Simulation summary

tetragonal BaCu$_{2}$O$_{2}$ [I4$_{1}$/amd], shear strain of +4.5% between the [100] and [001] directions by DFT-PBEsol => computed electronic band gap 1.21 eV
tetragonal CuAlSe$_{2}$ (copper aluminum selenide) [P4$_{2}$/m], +2.25% biaxial (001) strain at constant perpendicular cell length by SOGGA (remark: without LO-TO splitting) => maximum zone-center phonon frequency (no LO-TO splitting) 430 1/cm
B11 TiAu [P4/nmm] by DFT (LDA) (remark: doubtful: it includes the strain energy of another functional's geometry) => ΔH$_{f}$ -0.50 eV per atom
Nb4Co [I4/m], on the lattice of Nb4Rh by hybrid DFT (HSE06) => density of states N(E) averaged over approximately E$_{F}$ ± 0.2 eV 0.554 states/eV per atom
trigonal SrBiAsO$_{6}$ [P312], +2.4% biaxial (0001) strain at constant perpendicular cell length by hybrid DFT (HSE06) (remark: without LO-TO splitting) => maximum zone-center phonon frequency (no LO-TO splitting) 659 1/cm
scheelite-type YVO4 [I41/a] by HSE12 => computed electronic band gap 4.92 eV [measured: YVO4 (I41/amd): optical gap 4.0 eV (approximate absorption edge)]
monoclinic Y$_{6}$SbAs$_{3}$Se$_{2}$ [C2] by hybrid DFT (HSE06) => density of states N(E) averaged over approximately E$_{F}$ ± 0.4 eV 0.251 states/eV per atom
trigonal MgSc$_{2}$GeO$_{6}$ [P$\bar{3}$m1], -1.6% biaxial strain parallel to (0001) by DFT (r2SCAN) (remark: without LO-TO splitting) => maximum zone-center phonon frequency (no LO-TO splitting) 834 1/cm
MoMn2Al [Fm-3m], -1.5% biaxial strain in the (001) plane by LDA (VWN) => density of states N(E) averaged over approximately E$_{F}$ ± 0.2 eV 1.352 states/eV per atom, avg. Fermi velocity v$_{F}$ 1.808 10⁵ m/s, highest spin magnetic moment among all atomic sites 0.000 μB
hexagonal AgCu$_{2}$Pt [P$\bar{6}$m2] by DFT (r2SCAN) => incompressibility 164 GPa
Sr2Lu2AgAuS6 [Amm2] by DD-RSH-CAM => computed electronic band gap 3.14 eV
orthorhombic Ba$_{4}$AsCl$_{5}$ [Immm] by DFT-PBEsol => V/N 35.1 A^3/atom
rhombohedral bismuth triselenide, [0001] axis strained by -4.5%, remaining dimensions unchanged by DFT (LDA) (remark: without LO-TO splitting) => maximum zone-center phonon frequency (no LO-TO splitting) 185 1/cm [measured: unstrained Bi2Se3 (rhombohedral, R-3m): highest zone-centre phonon 174 cm⁻¹ (Raman spectroscopy)]
cubic MgTiF$_{6}$ (magnesium fluorotitanate) [Fm$\bar{3}$m] by AM05 => incompressibility 79 GPa
tetragonal LaNiGe$_{2}$Sn [I4mm] by PET-OMat-S (machine-learned potential) => V/N 20.9 A^3/atom
monoclinic ordered Sn$_{0.4}$Si$_{0.1}$Ge$_{0.5}$ [Cm] by r²SCAN+SOC => density of states N(E) averaged over approximately E$_{F}$ ± 0.2 eV 0.017 states/eV per atom
WMoSn [I4/mmm], at 1.5 GPa by hybrid DFT (HSE06) => V/N 18.3 A^3/atom
monoclinic BaAuO$_{2}$ [C2/m] by DFT (r2SCAN) => lowest Γ-point phonon frequency excluding acoustic modes (imaginary reported as negative) 45.27 1/cm, mean phonon thermal conductivity κ$_{ph}$ at a temperature of 300 K 3.427 W m-1 K-1, isotropic average of the lattice thermal conductivity tensor at 300 K in the absence of isotopic disorder 3.437 W m-1 K-1
tetragonal Pd$_{2}$ZnAl [P4/mmm], with the lattice vectors of Pd$_{2}$AuAl by DFT (LDA) => density of states N(E) averaged over approximately E$_{F}$ ± 0.2 eV 0.414 states/eV per atom, avg. Fermi velocity v$_{F}$ 6.884 10⁵ m/s
orthorhombic NbSi$_{2}$C$_{3}$ [Imm2] by PET-OMat-S (machine-learned potential) => incompressibility 190 GPa
monoclinic GaSe (gallium monoselenide) [C2/m] by PBEsol+D3 => computed lowest direct bandgap 1.427 eV [measured: GaSe (phase not stated): smallest direct gap 2.0 eV (single crystal, 298 K, E0 reflection peak at zone centre, same for both polarizations)]
triclinic Al$_{2}$Ti$_{4}$O$_{11}$ [P$\bar{1}$] by SevenNet-l3i5+D3(BJ) (machine-learned potential) => lowest Γ-point phonon frequency excluding acoustic modes (imaginary reported as negative) 71.24 1/cm
orthorhombic TaW$_{3}$CN$_{3}$ [Pmm2] by DFT (LDA) => density of states N(E) averaged over approximately E$_{F}$ ± 0.2 eV 0.366 states/eV per atom
ZrAgGa2 [P4/mmm] by DFT-PBEsol => incompressibility 118 GPa